Calculated properties

formula  symmetry  experimental value  theory  result
NaCaN  P42/mmc  -  r²SCAN  calculated direct band gap 0.59 eV
tetragonal HgAuCs  #129  -  r2SCANh  calculated direct band gap 0.80 eV; mass per unit volume 8.22 g/cm3
orthorhombic SnSe  #62  smallest direct gap 1.2 eV (orthorhombic, 300 K)  HSE  calculated direct band gap 0.64 eV
KAgIn2Te4  I-4  -  HSE  calculated direct band gap 0.80 eV
monoclinic Co2Cs3O5  #8  -  r2SCAN+U  calculated direct band gap 1.66 eV
rhombohedral GdRb3Cs4O5  #146  -  GGA-PBE  calculated direct band gap 0.86 eV
monoclinic ScMnO3  #14  -  r2SCAN+U+rVV10  calculated direct band gap 1.02 eV
KBeSb  P63/mmc  -  HSE  calculated direct band gap 1.76 eV
tetragonal VGa2La2O7F  #100  -  r2SCAN+U  calculated direct band gap 1.17 eV
Os2HfSn  Fm-3m  -  HSE  calculated direct band gap 1.13 eV
cubic MnCs2F6  #225  -  r2SCAN+U+rVV10  calculated direct band gap 4.12 eV
CuNiO2  I41/amd  -  r2SCAN+U  calculated direct band gap 0.66 eV
cubic VNaCs2Cl6  #225  band gap 2.64 eV (optical absorption)  r2SCAN+U+rVV10  calculated direct band gap 1.62 eV
triclinic MoFe2Li2O5  #1  -  r2SCAN+U  calculated direct band gap 1.23 eV
BaWON2  Pc  -  HSE  calculated direct band gap 1.90 eV
tetragonal In2K3Br5  #139  -  HSE  calculated direct band gap 2.27 eV
orthorhombic Pt2NaK3As4  #59  -  HSE  calculated direct band gap 0.86 eV
orthorhombic TiZrN2I2  #25  -  HSE  calculated direct band gap 1.30 eV
rhombohedral Be3MgKF9  #146  -  HSE  calculated direct band gap 9.53 eV
rhombohedral CsAs4O6Cl  #166  -  r2SCAN+rVV10  calculated direct band gap 3.89 eV
fluorite CaF2  -  smallest direct gap 11.7 eV (fluorite, single crystal, Γ15-Γ1 interband transition, above exciton peak, reflection spectra), density 3.18 g/cm³ (CaF2 type)  HSE  calculated direct band gap 9.62 eV; mass per unit volume 3.17 g/cm3
MgFe4TiO8  C2/m  -  r2SCAN+U  calculated direct band gap 1.51 eV
hexagonal La2O2S  #164  -  r²SCAN  calculated direct band gap 3.57 eV
orthorhombic AuKI2  #62  -  HSE  calculated direct band gap 3.84 eV